Simulation summary

N12 gives monoclinic CoIr<sub>2</sub>Ni (space group #12) (uniaxial strain ε = +0.75% along [100]) a net moment of 0.52 μB per atom.
PBEsol predicts that orthorhombic AlCu (space group #51) has a bulk modulus of 128 GPa.
SevenNet-0 (machine-learned potential) gives rhombohedral ordered In<sub>0.4</sub>Al<sub>0.6</sub>As<sub>0.4</sub>Sb<sub>0.6</sub> (space group #160) a lowest optical phonon at the zone centre (negative if imaginary) of 31.23 cm⁻¹.
HSE12 predicts that rhombohedral AuO<sub>2</sub>Pd (space group #166) has a density of states within about 0.2 eV of the Fermi level of 0.396 states/eV per atom and a mean Fermi velocity of 5.692 10⁵ m/s.
PBEsol gives trigonal Be<sub>3</sub>S<sub>2</sub>SnTe<sub>2</sub> (space group #156) (6 GPa) (remark: without LO-TO splitting) a top optical phonon of 703 cm⁻¹.
r2SCAN gives SnGe5S2Te4 (space group Cm) (remark: without LO-TO splitting) a top optical phonon of 224 cm⁻¹.
r2SCAN gives orthorhombic BrF<sub>2</sub>IO<sub>2</sub>Sn<sub>4</sub> (space group #35) a static permittivity of 24.8.
LDA gives hexagonal trimanganese silicide (Mn<sub>3</sub>Si) (space group #194) (remark: not the ground state) a net moment of 1.07 μB per atom.
PBEsol predicts that Ti5Ru (space group Cmmm) (+3% uniaxial strain along [100], other dimensions held) has a lowest optical phonon at the zone centre (negative if imaginary) of 106.2 cm⁻¹.
PBEsol predicts that chalcopyrite copper gallium diselenide has a volume of 21.5 Å³ per atom. Experiment gives it a volume of 21.76 Å³/atom (293 K, diffraction).
HISS gives orthorhombic GaMgRu (space group #47) (+1.6% (100) biaxial strain) a density of states within about 0.2 eV of the Fermi level of 0.314 states/eV per atom, a mean Fermi velocity of 7.500 10⁵ m/s, an energy relative to the unstrained cell of 5.402 meV/atom and a mean in-plane stress, positive in tension of 2.915 GPa.
PET-OMat-S (machine-learned potential) predicts that orthorhombic PbSi<sub>2</sub>Sn<sub>3</sub> (space group #44) (+3.6% (100) biaxial strain) (remark: without LO-TO splitting) has a top optical phonon of 304 cm⁻¹.
r2SCAN+SOC predicts that Ag2CdPbS2Se2 (space group Fmm2) has a density of states within about 0.2 eV of the Fermi level of 0.076 states/eV per atom.
HSE06 predicts that hexagonal vanadium monoselenide (VSe) (space group #194) (-0.8% (0001) biaxial strain) (remark: not the ground state) has a lowest optical phonon at the zone centre (negative if imaginary) of 159.1 cm⁻¹.
PBEsol gives AgAuSb (space group P4/nmm) a volume of 20.6 Å³ per atom.
r2SCAN gives FeO2 (space group P42nm) a net moment of 0.00 μB per atom.
PBEsol predicts that Ta4C (space group I41/amd) has a computed band gap of 0.00 eV.
SCAN predicts that rhombohedral Al<sub>5</sub>InP<sub>6</sub> (space group #146) has a hole mass (harmonic mean over directions) of 0.424 m_e.
LDA predicts that orthorhombic Ir<sub>5</sub>Ru (space group #65) (+3% (001) biaxial strain, out-of-plane dimension fixed) has a density of states within about 0.2 eV of the Fermi level of 0.975 states/eV per atom.
r2SCAN gives orthorhombic CSi<sub>4</sub>Sn (space group #44) (8 GPa) a density of states within about 0.2 eV of the Fermi level of 0.213 states/eV per atom.
HSE12 predicts that trigonal N<sub>6</sub>Ti<sub>4</sub>VZr (space group #156) has a computed band gap of 0.00 eV.
r2SCAN+D3(BJ) predicts that SnGe2As3 (space group Cm) has a computed band gap of 0.48 eV.
PBEsol predicts that trigonal CGe<sub>5</sub> (space group #156) (remark: doubtful) has a resistivity from phonons at 300 K (in the basal plane) of 47.11 μΩ cm, a resistivity from phonons at 300 K (along c) of 350.5 μΩ cm, an electron-phonon coupling constant λ of 0.167 and an electrons' mean free path at 300 K of 19.37 nm.
PET-OMat-S (machine-learned potential) gives cubic AlNiRuSc (space group #216) a lowest optical phonon at the zone centre (negative if imaginary) of 184.9 cm⁻¹.